Computed values

| compound | symmetry | case | method | result | measured |
|---|---|---|---|---|---|
| NdTlS2 | R-3m | - | GGA-PBEsol | cell length a 4.108 Å; unit-cell parameter c 21.80 Å; ρ_calc 6.452 g/cm3; average nearest-neighbor distance ⟨d_NN⟩ 2.898 Å; shortest interatomic distance 2.796 Å | a = 4.129, c = 22.22 Å (diffraction) |
| rhombohedral ordered Ba0.5Sr0.5SeO3 | R-3, rhombohedral | sulfur at the selenium position, 1 out of 8 | HSE | cell length a 5.826 Å; unit-cell parameter c 18.39 Å; mean distance between the dopant and its 3 nearest neighbours 1.529 Å; volumetric strain based on volume per atom -0.680 % | - |
| monoclinic ordered InTe0.375Se0.25S0.375 | Cm, monoclinic | - | r²SCAN | cell length a 7.205 Å; unit cell dimension b 4.160 Å; unit-cell parameter c 28.27 Å | - |
| orthorhombic Cu2GeS4Zn | - | bromine at the sulfur position (site 2 of 3), 1 out of 16 | HSE | cell length a 7.469 Å; unit cell dimension b 6.571 Å; unit-cell parameter c 6.322 Å; mean distance between the dopant and its 4 nearest neighbours 2.598 Å; volumetric strain based on volume per atom 2.425 % | - |